First-principles data

compound; space group; case; theory; result; expt.
orthorhombic SiGe; Imm2; -; DFT (r2SCAN); "lattice parameter along the a axis 3.919 Å; cell length b 6.778 Å; c-axis length 6.786 Å; ρ_calc 3.711 g/cm^3; nearest-neighbor distance averaged over all atoms 2.379 Å"; -
fcc Ir; Fm-3m; at 10 GPa; DFT (PBEsol); "lattice parameter along the a axis 3.799 Å; ρ_calc 23.28 g/cm^3; nearest-neighbor distance averaged over all atoms 2.686 Å; minimum distance from Ir to its nearest neighbors 2.686 Å; longest Ir bond length in the first coordination shell 2.686 Å; volume strain ε_V -2.399 %"; "Ir (Fm-3m) at ambient pressure: a = 3.839 Å (293 K); Ir (fcc, Fm-3m) at ambient pressure: density 22.4 g/cm³ (293 K)"
defect chalcopyrite CdAl2Se4; -; -; DFT (PBEsol); "lattice parameter along the a axis 5.743 Å; c-axis length 10.74 Å; ρ_calc 4.522 g/cm^3; nearest-neighbor distance averaged over all atoms 2.440 Å"; a = 5.73 Å (experimental value quoted from Landolt-Börnstein), density 4.5 g/cm³ (defect chalcopyrite, 298 K)
cubic Laves phase YNi2; -; -; DFT (PBEsol); "lattice parameter along the a axis 7.068 Å; ρ_calc 7.761 g/cm^3; nearest-neighbor distance averaged over all atoms 2.643 Å"; a = 7.182 Å (C15)
BeZnS2; P3m1; +1% uniaxial strain along [0001]; DFT (PBEsol); "lattice parameter along the a axis 3.588 Å; c-axis length 6.018 Å; ρ_calc 3.427 g/cm^3; nearest-neighbor distance averaged over all atoms 2.163 Å; minimum distance from Be to its nearest neighbors 2.101 Å; longest Be bond length in the first coordination shell 2.175 Å"; -
layered alpha-LiAlO2; -; at 1.5 GPa; DFT (PBEsol); "lattice parameter along the a axis 2.798 Å; c-axis length 14.13 Å; ρ_calc 3.429 g/cm^3; nearest-neighbor distance averaged over all atoms 1.958 Å; minimum distance from O to its nearest neighbors 1.913 Å; longest O bond length in the first coordination shell 2.093 Å"; "LiAlO2 (R-3m) at ambient pressure: a = 2.799, c = 14.18 Å; LiAlO2 (α, R-3m) at ambient pressure: density 3.41 g/cm³"
ZnTe; -; -; DFT (PBEsol); "lattice parameter along the a axis 6.065 Å; ρ_calc 5.747 g/cm^3; nearest-neighbor distance averaged over all atoms 2.626 Å; minimum distance from Te to its nearest neighbors 2.626 Å; longest Te bond length in the first coordination shell 2.626 Å"; a = 6.101 Å (powder, X-ray diffraction), density 5645 kg/m³, or 5.645 g/cm³ (sphalerite)
tetragonal PbTiO3; P4mm; at 5 GPa; DFT (PBEsol); "lattice parameter along the a axis 3.869 Å; c-axis length 3.989 Å; ρ_calc 8.430 g/cm^3; nearest-neighbor distance averaged over all atoms 2.009 Å; minimum distance from O to its nearest neighbors 1.803 Å; longest O bond length in the first coordination shell 1.950 Å"; PbTiO3 (tetragonal, P4mm) at ambient pressure: a = 3.902, c = 4.147 Å, density 7.94 g/cm³ (calculated from crystal structure)
rhombohedral Al4C3; -; -; DFT (PBEsol); "lattice parameter along the a axis 3.337 Å; c-axis length 24.98 Å; ρ_calc 2.976 g/cm^3; nearest-neighbor distance averaged over all atoms 1.965 Å"; a = 3.338, c = 24.989 Å (X-ray diffraction), density 2.95 g/cm³ (hexagonal, 298 K)
TiSiC2; P-4m2; -; DFT (PBEsol); "lattice parameter along the a axis 3.168 Å; c-axis length 9.227 Å; ρ_calc 3.584 g/cm^3; nearest-neighbor distance averaged over all atoms 1.938 Å; minimum distance from Si to its nearest neighbors 1.898 Å; longest Si bond length in the first coordination shell 1.920 Å"; -
tetragonal GaAlN2; P4/mmm; -; DFT (PBEsol); "lattice parameter along the a axis 2.928 Å; c-axis length 4.145 Å; ρ_calc 5.826 g/cm^3; nearest-neighbor distance averaged over all atoms 2.071 Å; minimum distance from Ga to its nearest neighbors 2.071 Å; longest Ga bond length in the first coordination shell 2.073 Å"; -
hexagonal diamond Si; P63/mmc; +2% biaxial strain in the (0001) plane; DFT (r2SCAN); "lattice parameter along the a axis 3.906 Å; c-axis length 6.299 Å; ρ_calc 2.241 g/cm^3; nearest-neighbor distance averaged over all atoms 2.375 Å; minimum distance from Si to its nearest neighbors 2.375 Å; longest Si bond length in the first coordination shell 2.385 Å"; "unstrained Si (α): density 2.33 g/cm³ (298 K); unstrained Si (δ, hP4, P63/mmc): a = 3.8, c = 6.28 Å (metastable, decompressed from β-Si)"